{"formula": "intermetallic LiScAuAl", "sg": "F-43m", "xc": "rev-vdW-DF2", "average volume per atom [Å³/atom]": 16.4}
{"formula": "SnPbInI7 (tin lead indium iodide)", "sg": "Cm", "xc": "rev-vdW-DF2", "average volume per atom [Å³/atom]": 40.0}
{"formula": "CsVSe3 (cesium vanadium selenide)", "sg": "C2221", "xc": "DFT (r2SCAN)", "average volume per atom [Å³/atom]": 29.2}
{"formula": "Ti4N", "sg": "Pm-3m", "xc": "SCAN", "average volume per atom [Å³/atom]": 14.4}
{"formula": "B7NAs6", "sg": "I-4m2", "xc": "hybrid DFT (HSE06)", "average volume per atom [Å³/atom]": 12.4}
{"formula": "NbMoRuPt", "sg": "Ama2", "xc": "HSEsol+SOC", "average volume per atom [Å³/atom]": 15.0}
{"formula": "InSe (indium selenide)", "sg": "Pnnm", "xc": "r²SCAN+D4", "average volume per atom [Å³/atom]": 26.8}
{"formula": "LaYMo2N6 (lanthanum yttrium molybdenum nitride)", "sg": "Amm2", "case": "(010) in-plane biaxial strain of -1.5%", "xc": "DFT-PBEsol", "average volume per atom [Å³/atom]": 13.8}
{"formula": "intermetallic Cd2AuAg", "sg": "Fm-3m", "xc": "r²SCAN+SOC", "average volume per atom [Å³/atom]": 18.6, "measured": "volume 18.35 Å³/atom (diffraction)"}
{"formula": "B3 BeS", "case": "(111) in-plane biaxial strain of +2%", "xc": "WC", "average volume per atom [Å³/atom]": 14.7}
{"formula": "Ti2NbTa3N6", "sg": "R3", "xc": "PET-OMat-S (machine-learned potential)", "average volume per atom [Å³/atom]": 10.7}
{"formula": "In4S4TeSe", "sg": "Imm2", "xc": "MACE-MPA-0+D3(BJ) (machine-learned potential)", "average volume per atom [Å³/atom]": 30.6}
{"formula": "NaCaAt3", "sg": "P63/mmc", "case": "under an applied pressure of 3 GPa", "xc": "r²SCAN+D4", "average volume per atom [Å³/atom]": 40.1}
{"formula": "ordered Sn0.4Si0.4Ge0.2", "sg": "R3m", "case": "-0.8% [0001] uniaxial strain", "xc": "optB88-vdW", "average volume per atom [Å³/atom]": 27.2}
{"formula": "ordered Mn2Ga0.5Al0.5", "sg": "Cmmm", "xc": "DFT-PBEsol", "average volume per atom [Å³/atom]": 11.2}
{"formula": "Cd2Fe3Si (cadmium iron silicide)", "sg": "R-3m", "case": "(0001) in-plane biaxial strain of +2.4%", "xc": "DFT (r2SCAN)", "average volume per atom [Å³/atom]": 15.2}
{"formula": "LiScC (lithium scandium carbide)", "sg": "F-43m", "xc": "DFT (LDA)", "average volume per atom [Å³/atom]": 11.8}
{"formula": "Cs2KCo3Se6 (cesium potassium cobalt selenide)", "sg": "C2/m", "case": "(100) in-plane biaxial strain of +1.2%", "xc": "hybrid DFT (HSE06)", "average volume per atom [Å³/atom]": 23.2}
{"formula": "K2CdThTe3S", "sg": "Pm", "xc": "PET-MAD-S 1.6+D3(BJ) (machine-learned potential)", "average volume per atom [Å³/atom]": 34.8}
{"formula": "β-MoB", "case": "(001) in-plane biaxial strain of +0.8%", "xc": "DFT (r2SCAN)", "average volume per atom [Å³/atom]": 10.4, "measured": "unstrained MoB (I41/amd): volume 10.23 Å³/atom (diffraction)"}
{"formula": "HgBe3Te4 (mercury beryllium telluride)", "sg": "Amm2", "xc": "hybrid DFT (HSE06)", "average volume per atom [Å³/atom]": 25.4}
{"formula": "NaIrSe2", "sg": "R-3m", "xc": "DFT-PBEsol", "average volume per atom [Å³/atom]": 20.3}
{"formula": "GeC2N4", "sg": "Pn-3m", "xc": "DFT (r2SCAN)", "average volume per atom [Å³/atom]": 23.0}
{"formula": "ZrRuC", "sg": "P-62m", "xc": "DFT-PBEsol", "average volume per atom [Å³/atom]": 12.4}